First-principles data

crystal  symmetry  case  functional  remark  ω_max(Γ) [cm⁻¹]  observed
ReO3-type WO3  -  -2% uniaxial strain along [110]  DFT (PBE)  without LO-TO splitting  601  -
Sn2GeSe6  P-31m  at 4.5 GPa  DFT-LDA  without LO-TO splitting  255  -
ordered W0.5Mo0.5Ge0.75Si1.25  Pm, no. 6  -  MACE-MPA-0 (machine-learned potential)  without LO-TO splitting  364  -
In6As5Sb  Pm, no. 6  -  DFT (PBE)  without LO-TO splitting  205  -
AlYBN3  P3m1, no. 156  -  MACE-MPA-0 (machine-learned potential)  without LO-TO splitting  1093  -
Sc2YN3  I4/mmm, no. 139  +0.8% biaxial strain in the (001) plane  r2SCAN meta-GGA  without LO-TO splitting  606  -
InSe  R3m, no. 160  -0.75% biaxial strain in the (0001) plane  CHGNet 0.3.0+D3(BJ) (machine-learned potential)  without LO-TO splitting  163  unstrained InSe (gamma (layered), R3m): highest zone-centre phonon = 227 cm⁻¹ (Raman)
SnSe2  -  2D sheet, +2.4% uniaxial strain in its plane, at right angles to a shortest lattice vector  DFT (PBE)  without LO-TO splitting  245  -
PbGe9  Imm2, no. 44  -  SevenNet-l3i5 (machine-learned potential)  without LO-TO splitting  225  -
NbSbO5  Cc  -  SevenNet-l3i5 (machine-learned potential)  without LO-TO splitting  889  -
rock salt LaTe  Fm-3m, no. 225  -  DFT (PBEsol)  without LO-TO splitting  157  -
ordered W0.5Mo0.5S2  P-6m2, no. 187  +2% uniaxial strain along [11-20]  GFN1-xTB (tight binding)  doubtful: it relaxed to a cell whose proportions differ from the given one's by over 8%; without LO-TO splitting  440  -
VNiSi  F-43m  -  DFT (PBEsol)  without LO-TO splitting  337  -
AlTlIn2SbAs3  Cm, no. 8  -  MACE-MPA-0 (machine-learned potential)  without LO-TO splitting  304  -
cubic AlAs  -  +3% uniaxial strain along [001]  DFT (PBE)  without LO-TO splitting  343  unstrained AlAs (zinc blende, F-43m): highest zone-centre phonon = 363 cm⁻¹ (Raman)
zinc-blende CdTe  F-43m  -0.8% uniaxial strain along [001]  PW91  without LO-TO splitting  144  unstrained CdTe (F-43m): highest zone-centre phonon = 141 cm⁻¹ (Raman scattering)
TaNbAs2  Imm2  -0.5% biaxial strain in the (001) plane  PET-OMat-S (machine-learned potential)  without LO-TO splitting  274  -
AlCuO2  P3m1, no. 156  -  MACE-MPA-0 (machine-learned potential)  without LO-TO splitting  786  AlCuO2 (rhombohedral delafossite, R-3m): highest zone-centre phonon = 767.2 cm⁻¹ (Raman spectroscopy)
PbSi4C5  R3m, no. 160  -  DFT (PBE)  without LO-TO splitting  906  -
NiCl2  -  2D sheet  DFT (PBE)  without LO-TO splitting  261  -
D022 TiAl3  I4/mmm  at 4.5 GPa  DFT (PBEsol)  without LO-TO splitting  369  -
GaMo4CP2  P-3m1, no. 164  -  SevenNet-0 (machine-learned potential)  without LO-TO splitting  585  -
In2TeSe  R3m  -  PBE+D4  without LO-TO splitting  207  -
AlInCdO4  Imma, no. 74  -  MACE-MPA-0 (machine-learned potential)  without LO-TO splitting  628  -
GaAlN2  P3m1  +1% biaxial strain in the (11-20) plane  DFT (PBEsol)  without LO-TO splitting  685  -
TiO2-II  Pbcn  -  r2SCAN meta-GGA  without LO-TO splitting  817  TiO2 (rutile, P42/mnm): highest zone-centre phonon = 826.6 cm⁻¹ (B2g mode, Raman scattering)
Nb4AsP3  Cm  -  PET-MAD-S 1.6 (machine-learned potential)  without LO-TO splitting  376  -
NbLaPb2O6  C2/m, no. 12  -  MACE-MPA-0 (machine-learned potential)  without LO-TO splitting  696  -
Y2MoN2O2  P-6m2  -  PET-OMat-S (machine-learned potential)  without LO-TO splitting  605  -
stannite HgCu2GeS4  I-42m, no. 121  +1.5% biaxial strain in the (001) plane  r2SCAN meta-GGA  without LO-TO splitting  366  -
P  Cmce, no. 64  +0.8% biaxial strain in the (010) plane  PBE+D4  without LO-TO splitting  457  unstrained P (orthorhombic A17 black phosphorus, Cmce): highest zone-centre phonon = 467 cm⁻¹ (Raman)
SnAl  P-6m2, no. 187  -4.5% uniaxial strain along [0001]  DFT-LDA  without LO-TO splitting  244  -